First-principles data

| crystal | symmetry | system | measured | functional | remark | result |
|---|---|---|---|---|---|---|
| CrCdSTe | #156 | - | - | SevenNet-l3i5 (machine-learned potential) | doubtful: it relaxed to a cell whose proportions differ from the given one's by over 8% | elastic modulus C11 72.60 GPa; elastic modulus C12 44.81 GPa; elastic modulus C13 33.98 GPa; elastic modulus C33 59.27 GPa; elastic modulus C44 -0.04 GPa |
| WMoSe₄ | #187 | +4.5% biaxial strain parallel to (0001) | - | GFN1-xTB (tight binding) | - | strain energy Es 40.35 meV/atom; mean in-plane normal stress in the tension-positive convention 6.903 GPa |
| Ca₃NbCAs₂ | #187 | - | - | MACE-MPA-0 (machine-learned potential) | without LO-TO splitting | maximum zone-center phonon frequency (no LO-TO splitting) 396 cm-1 |
| zinc blende SiGe | - | - | Si0.5Ge0.5 (diamond-type random alloy, Fd-3m): highest zone-centre phonon = 490 cm⁻¹ (film, 300 K, Raman scattering) | GGA-PBE | without LO-TO splitting | maximum zone-center phonon frequency (no LO-TO splitting) 399 cm-1 |
| Fe₄V₄Si₇ | #139 | - | - | GGA-PBE | - | lattice parameter a 12.36 Å; c 4.812 Å |
| SnGe₃O₈ | #71 | under uniaxial strain of -0.8% in the [010] direction | - | HSE06@PBE | - | calculated bandgap 3.06 eV |
| SnSi₂O₆ | #5 | under uniaxial strain of -2% in the [001] direction | - | GGA-PBEsol | - | atomic volume 14.0 Å³/atom |
| Cu4SnAs4 | P-43m | - | - | r²SCAN | - | atomic volume 20.5 Å³/atom |
| quartz (SiO₂) | #154 | +1.2% biaxial strain parallel to (0001) | - | GGA-PBEsol | - | εzz (z normal to the (0001) plane) -0.142 % |
| LiNbO₃ | #127 | - | LiNbO3 (trigonal, R3c): bulk modulus = 117.38 GPa (single crystal, 298 K, Hill average of single-crystal constants, adiabatic, ultrasonic pulse) | LDA | - | bulk modulus B0 166 GPa |
| Ca4CCl4 | I4/mmm | - | - | PET-OMAD-S (machine-learned potential) | - | formation enthalpy -1.57 eV atom⁻¹ |
| AlIn₂N₃ | #164 | - | - | GW (G0W0 from PBEsol) | - | calculated direct gap Eg,dir 1.591 eV |
| Ta8Nb2C5 | C2/m | +4.5% uniaxial strain along [100] | - | revPBE | - | electronic density of states near the Fermi level (within about 0.4 eV) 0.356 states/eV per atom |
| Ni3Ga9Si | P63/mmc | - | - | GGA-PBE | - | calculated band gap on the k-point mesh, which may exceed the true gap (0 if below 0.1 eV) 0.00 eV |
| cubic BaZrO₃ | - | - | band gap = 4.8 eV (cubic perovskite, powder, UV-visible spectroscopy) | HSEsol | - | calculated bandgap 4.67 eV |
| AgCuS | Cmcm | - | - | PBE+D3(BJ) | - | bulk modulus B0 52 GPa |